compound & space group & system & method & remark & result & measured \\
\hline
C4H8I4Sn & P-421c & +1% biaxial strain in the (110) plane & HSE06+D3 & - & unit-cell parameter a 9.530 angstrom; c-axis length 7.466 angstrom; crystallographic density D$_{x}$ 3.343 g/cc; average nearest-neighbour interatomic distance 1.396 angstrom; shortest center-to-vertex distance in the H coordination polyhedron 1.087 angstrom; longest H–neighbour distance in the first coordination sphere 1.088 angstrom & unstrained C4H8I4Sn (P-421c): a = 9.402, c = 7.405 Å (298 K, diffraction) \\
infinite-layer LaNiO$_{2}$ & - & P = 15 GPa & r2SCAN meta-GGA & - & unit-cell parameter a 3.858 angstrom; c-axis length 3.256 angstrom; crystallographic density D$_{x}$ 7.867 g/cc; average nearest-neighbour interatomic distance 2.078 angstrom; shortest center-to-vertex distance in the La coordination polyhedron 2.524 angstrom; longest La–neighbour distance in the first coordination sphere 2.524 angstrom & LaNiO2 (infinite-layer tetragonal, P4/mmm) at ambient pressure: a = 3.958, c = 3.363 Å (300 K, powder XRD) \\
monoclinic KO$_{3}$Cl & - & - & DFT (PBEsol) & - & unit-cell parameter a 4.625 angstrom; lattice parameter b 5.598 angstrom; c-axis length 7.047 angstrom; crystallographic density D$_{x}$ 2.359 g/cc; average nearest-neighbour interatomic distance 1.757 angstrom; angle between the a and c axes of the conventional cell 109.0 deg & a = 4.657, b = 5.591, c = 7.099 Å (single crystal, single-crystal X-ray diffraction, on the paper's own axes), density 2.338 g/cm³ (monoclinic) \\
monoclinic Si$_{2}$HCl$_{5}$ & #14 & - & HSE06+D3 & - & unit-cell parameter a 7.431 angstrom; lattice parameter b 12.73 angstrom; c-axis length 10.14 angstrom; crystallographic density D$_{x}$ 1.702 g/cc; average nearest-neighbour interatomic distance 1.893 angstrom; angle between the a and c axes of the conventional cell 107.6 deg & - \\
HTT La$_{2}$NiO$_{4}$ & - & - & r2SCAN meta-GGA & not the ground state & unit-cell parameter a 3.885 angstrom; c-axis length 12.49 angstrom; crystallographic density D$_{x}$ 7.059 g/cc; average nearest-neighbour interatomic distance 2.130 angstrom; shortest center-to-vertex distance in the Ni coordination polyhedron 1.942 angstrom; longest Ni–neighbour distance in the first coordination sphere 1.942 angstrom & a = 3.87, c = 12.62 Å (K2NiF4 type, powder diffraction); La2NiO4 (Fmmm): density 7.02 g/cm³ (powder, 298 K, from literature cell parameters, X-ray density) \\
orthorhombic KAsHf$_{2}$O$_{6}$ & #38 & P = 6 GPa & r2SCAN meta-GGA & - & unit-cell parameter a 8.057 angstrom; lattice parameter b 5.635 angstrom; c-axis length 5.839 angstrom; crystallographic density D$_{x}$ 7.103 g/cc; average nearest-neighbour interatomic distance 2.028 angstrom; shortest center-to-vertex distance in the O coordination polyhedron 1.767 angstrom & - \\
rhombohedral S & #166 & - & r2SCAN+D3(BJ) & doubtful & unit-cell parameter a 5.629 angstrom & - \\
orthorhombic ordered AlAs$_{0.8}$Sb$_{0.2}$ & #44 & - & HSE06 hybrid DFT & - & unit-cell parameter a 4.081 angstrom; lattice parameter b 20.43 angstrom; c-axis length 5.768 angstrom; crystallographic density D$_{x}$ 3.842 g/cc; average nearest-neighbour interatomic distance 2.477 angstrom; shortest center-to-vertex distance in the Al coordination polyhedron 2.457 angstrom & - \\
trigonal Ga$_{2}$B$_{2}$N$_{3}$As & #156 & P = 4 GPa & r2SCAN+rVV10 & - & unit-cell parameter a 2.612 angstrom; c-axis length 15.65 angstrom; crystallographic density D$_{x}$ 4.989 g/cc; average nearest-neighbour interatomic distance 1.865 angstrom; shortest center-to-vertex distance in the As coordination polyhedron 1.915 angstrom; longest As–neighbour distance in the first coordination sphere 1.915 angstrom & - \\
YTaN2O & Fmmm & - & DFT (PBEsol) & - & unit-cell parameter a 7.661 angstrom; lattice parameter b 7.741 angstrom; c-axis length 8.154 angstrom; crystallographic density D$_{x}$ 8.623 g/cc; average nearest-neighbour interatomic distance 2.099 angstrom; minimum Ta–neighbor distance d$_{min}$ 2.024 angstrom & - \\
monoclinic C$_{6}$H$_{10}$Se$_{6}$ & #5 & P = 6 GPa & r2SCAN+D3(BJ) & - & unit-cell parameter a 14.03 angstrom; lattice parameter b 5.074 angstrom; c-axis length 7.501 angstrom; crystallographic density D$_{x}$ 3.722 g/cc; average nearest-neighbour interatomic distance 1.331 angstrom; average distance from the Se site to its first coordination shell 1.780 angstrom & - \\
BiBr3 & P21/c & +0.5% uniaxial strain along [010] & rev-vdW-DF2 & - & unit-cell parameter a 6.834 angstrom; lattice parameter b 12.45 angstrom; c-axis length 7.134 angstrom; crystallographic density D$_{x}$ 5.227 g/cc; average nearest-neighbour interatomic distance 2.892 angstrom; shortest center-to-vertex distance in the Bi coordination polyhedron 2.890 angstrom & - \\